Simulation summary

With r²SCAN, we obtain for GdRuSiH (P4/nmm, tetragonal) a formation energy from the elements of -0.82 eV/atom.
Calculations on Gd₃Ni₂ (C2/m, monoclinic) with r²SCAN yield a V/N of 23.1 Å³/atom. In the lab, Gd3Ni2 (C2/m) shows a volume of 23.18 Å³/atom (293 K, diffraction).
Calculations on Fe5O8 (F-43m) with r2SCAN+U yield a largest site-resolved magnetic moment of 3.83 μ_B, a μ_0M_s of 1.11 T, an absolute DOS spin polarization at E_F of 100 % and a min(E_non-FM) − E_FM of -126 meV per magnetic atom.
Calculations on BaCo₂Se₃ (Cmcm, orthorhombic) with r2SCAN+rVV10 yield a formation energy from the elements of -0.94 eV/atom.
Calculations on Mg₃Ta₆O₁₁ (P3̄m1, trigonal) (without spin polarization) with r²SCAN yield a ρ of 9.85 g/cc and a cohesion energy of 6.83 eV/atom.
Calculations on vacancy-ordered double perovskite Rb2SnCl6 (Fm-3m) (gap: HSE06, wavelength: 589, thickness: 500) with an independent-particle absorption spectrum (r2SCAN, shifted to HSE06's gap) yield a theoretical absorption onset relative to the band gap of 0.49 eV, an index of refraction n for 589 nm light of 1.74 and a 589 nm birefringence of 0.000. As measured, it has a refractive index of 1.665 (powder, at 589 nm, grain immersion in white light).
With GGA-PBE, we obtain for Ti2WB6 (P6/mmm) a formation energy from the elements of -0.79 eV/atom.
Calculations on Ca₂BN₂(N₃) (C2/m, monoclinic) with r2SCAN+rVV10 yield a formation energy from the elements of -0.88 eV/atom.
With r²SCAN, we obtain for KLi4ScS4 (R3m) a formation energy from the elements of -1.60 eV/atom.
With r²SCAN, we obtain for TiCrAs₂ (P3̄m1, trigonal) a ρ of 6.08 g/cc, a decomposition energy (negative if stable) of -2 meV per atom, a cohesion energy of 4.21 eV/atom and an electronic density of states at the Fermi level N(E_F) of 0.36 per eV per atom.
Calculations on Gd(OH)₂Cl (P2₁/m, monoclinic) with r²SCAN yield a ρ of 5.19 g/cc, a decomposition energy (negative if stable) of -48 meV per atom and a cohesion energy of 4.88 eV/atom.
With r²SCAN, we obtain for IrSbI (P21/c) a magnetic moment of 0.00 μB/atom.
With r2SCAN+rVV10, we obtain for Cu₃VO₄ (copper(I) orthovanadate) (I4̄2m, tetragonal) a ρ of 5.59 g/cc, a decomposition energy (negative if stable) of 67 meV per atom and a cohesion energy of 4.95 eV/atom.
Calculations on PCl₃·H₂O (P2₁, monoclinic) with r2SCAN+D4 yield a V/N of 20.4 Å³/atom.
Calculations on Au₂ReCl₆ (P2/c, monoclinic) with r2SCAN+rVV10 yield a formation energy from the elements of -0.62 eV/atom.
Calculations on α-gadolinium(III) sulfide with r2SCAN+rVV10 yield a ρ of 6.21 g/cc and a cohesion energy of 5.95 eV/atom. When Gd2S3 (Pnma) is measured, the density is 6.15 g/cm³ (orthorhombic).